Li$_{9}$Mg$_{2}$ZnO$_{3}$ (P$\bar{3}$m1, no. 164) was studied in MACE-MPA-0 (machine-learned potential), where its B$_{0}$ equals 43 GPa.
CGeSi$_{3}$ (Imm2, no. 44) was studied in DFT-PBEsol, where its formation energy equals 0.16 eV atom⁻¹.
When unstrained CuAlS2 (I-42d) is measured, the band gap is 3.5 eV (optical absorption and thermoreflectance). chalcopyrite CuAlS2 (I-42d) (-1% biaxial strain in the (001) plane) was studied in hybrid DFT (HSE06), where its calculated band gap equals 3.26 eV.
IrCo2Cu2Al (Imm2) was studied in DFT-PBEsol, where its formation energy equals 0.05 eV atom⁻¹.
Within vdW-DF-cx, Hf$_{4}$Fe$_{3}$Rh (P4/mmm, no. 123) is found to have a density of states N(E) averaged over approximately E$_{F}$ ± 0.2 eV of 0.597 states/eV per atom and a highest spin moment of any atom of 0.484 μ_B.
Within hybrid DFT (HSE06), SrLu2HfO6 (R-3) (+2% biaxial strain in the (0001) plane, other dimensions held) is found to have a calculated minimum vertical band gap of 5.355 eV, a strain energy of 12.11 meV/atom and an average in-plane normal stress (+ tensile, − compressive) of 6.342 GPa.
Ca$_{3}$Au$_{2}$AgAl$_{3}$ (P$\bar{6}$2m, no. 189) was studied in PET-OMAD-S (machine-learned potential), where its B$_{0}$ equals 66 GPa.
PbTi$_{2}$GeO$_{6}$ (Fm$\bar{3}$m, no. 225) (at 8 GPa) was studied in B3PW91, where its calculated band gap equals 3.43 eV.
In the lab, K4HgP2 (R-3m) shows a volume of 35.78 Å³/atom (diffraction). Within DFT-PBEsol, K$_{4}$HgP$_{2}$ (R$\bar{3}$m, no. 166) is found to have an atomic volume of 34.6 Å³ per atom.
PbSn$_{2}$HgTe$_{4}$ (Imma, no. 74) (ordering with Imma symmetry, 62% of pairs unlike) was studied in DFT (r2SCAN), where its atomic volume equals 32.0 Å³ per atom.
β-tungsten monocarbide was studied in BLYP, where its density of states N(E) averaged over approximately E$_{F}$ ± 0.2 eV equals 0.584 states/eV per atom.
Within hybrid DFT (HSE06), CsRb$_{4}$CuSb$_{2}$ (R$\bar{3}$m, no. 166) (+0.75% shear deformation between [0001] and [1$\bar{1}$00]) is found to have a ⟨d$_{NN}$⟩ of 3.287 Å, a smallest first-neighbour distance of copper of 2.510 Å and a maximum first-shell Cu–neighbour separation r$_{max}$ of 2.510 Å.
RhTi$_{7}$ (Fm$\bar{3}$m, no. 225) was studied in LAK, where its calculated band gap equals 0.00 eV.
ordered Cd$_{0.25}$Hg$_{0.75}$Sn$_{0.5}$Si$_{0.5}$P$_{2}$ (C2, no. 5) was studied in DFT (r2SCAN), where its formation energy equals -0.05 eV atom⁻¹.
Within PET-OMat-S (machine-learned potential), Pb2TiTaO6 (P4/mmm) (remark: without LO-TO splitting) is found to have a maximum zone-center phonon frequency (no LO-TO splitting) of 608 cm-1.
IrCo$_{3}$ (Imm2, no. 44) (-0.8% (001) biaxial strain) was studied in DFT (r2SCAN), where its net magnetization equals 1.41 μB/atom.
Hf$_{2}$FeMg (P4/mmm, no. 123) was studied in DFT-PBEsol, where its B$_{0}$ equals 93 GPa.
Within evGW0@PBEsol, V$_{2}$MoO$_{8}$ (Cmm2, no. 35) is found to have a calculated minimum vertical band gap of 2.904 eV.
YSc$_{2}$Al$_{2}$N$_{5}$ (I4/mmm, no. 139) was studied in DFT-PBEsol, where its frequency of the lowest Γ-point optical mode (negative values denote imaginary frequencies) equals -218.3 cm-1.
Sr$_{2}$BiI (P4/mmm, no. 123) (ordering with P2/m symmetry, 67% of pairs unlike) was studied in DFT-PBEsol, where its atomic volume equals 37.9 Å³ per atom.
ordered MgSb$_{0.5}$P$_{1.5}$ (Cmc2$_{1}$, no. 36) was studied in PET-OMat-S+D3(BJ) (machine-learned potential), where its frequency of the lowest Γ-point optical mode (negative values denote imaginary frequencies) equals 54.61 cm-1.
Al3Ga4P6As (R3m) was studied in GW (G0W0@HSE06), where its calculated minimum vertical band gap equals 2.662 eV.
Within DFT (r2SCAN), W$_{2}$Ir$_{3}$Co$_{3}$ (P$\bar{6}$m2, no. 187) is found to have a formation energy of -0.17 eV atom⁻¹.
Co$_{2}$NiIn (P4/mmm, no. 123) was studied in DFT (r2SCAN), where its frequency of the lowest Γ-point optical mode (negative values denote imaginary frequencies) equals 119.5 cm-1.